{"compound": "La3Bi5O8I4Cl4", "space_group": "P4mm", "method": "r²SCAN+rVV10", "volume [Å³ per atom]": 22}
{"compound": "La4Ti3O12", "space_group": "P21/c", "method": "hybrid DFT (HSE06)", "computed least direct gap [eV]": 4.48, "measured": "La4Ti3O12 (R-3): optical gap = 3.9 eV (at an unstated temperature, from a diffuse-reflectance Tauc plot, on a powder)"}
{"compound": "2H-LiNbS2", "method": "r²SCAN+rVV10", "formation energy [eV per atom]": -1.5}
{"compound": "CsYCu2OI4", "space_group": "Pmma", "system": "(0 0 1) surface plane", "method": "DFT (PBEsol)", "surface energy [J/m²]": 0.0}
{"compound": "Ir3Be2Al", "space_group": "P-3m1", "system": "interstitial H", "method": "DFT (r2SCAN)", "binding energy of one added H atom [eV]": -0.40, "volume that one added H atom takes up [Å³]": 2.7, "change of the cell's net moment with one H atom added [μB]": 0.00}
{"compound": "Ba3Ge2Te6", "space_group": "R-3c", "system": "(11-20) surface plane", "method": "DFT (r2SCAN)", "surface energy [J/m²]": 0.3}
{"compound": "ordered W0.875Mo0.125", "space_group": "Im-3m", "method": "DFT (r2SCAN)", "shear modulus [GPa]": 156, "Young's modulus [GPa]": 401}
{"compound": "Bi3Mn2SbSeS7", "space_group": "Cm", "method": "r²SCAN+rVV10", "largest atomic moment [μB]": 4.32, "magnetisation [T]": 0.00, "lead of parallel spins over the best other order [meV per magnetic atom]": -16}
{"compound": "LiRuAl2", "space_group": "Fm-3m", "system": "(2 1 0) surface plane", "method": "DFT (PBEsol)", "work function [eV]": 3.9}
{"compound": "MgRh2IrGe2", "space_group": "Pnma", "method": "DFT (r2SCAN)", "formation energy [eV per atom]": -0.5}
{"compound": "CaYHf8C3N7", "space_group": "P2/m", "system": "(1 1 3) surface plane", "method": "DFT (r2SCAN)", "remark": "on (113), with the saddle 0.39 eV below the gas", "barrier to splitting gaseous NH3 in r2SCAN [eV]": 0.00}
{"compound": "Fe3Au2Al2", "space_group": "I4/mmm", "method": "DFT (r2SCAN)", "bulk modulus [GPa]": 149}
{"compound": "CeTi14Sn4TcO40", "space_group": "P1", "method": "hybrid DFT (HSE06)", "computed band gap [eV]": 3.0}
{"compound": "Ba2NiPtO6", "space_group": "P21/m", "method": "r²SCAN+U", "volume [Å³ per atom]": 14}
{"compound": "CuMgHgAlTe4", "space_group": "I-4", "method": "DFT (r2SCAN)", "shear modulus [GPa]": 19, "Young's modulus [GPa]": 50}
{"compound": "CoAl3", "space_group": "P63/mmc", "system": "(10-13) surface, no spin", "method": "DFT (r2SCAN)", "work function [eV]": 4.4}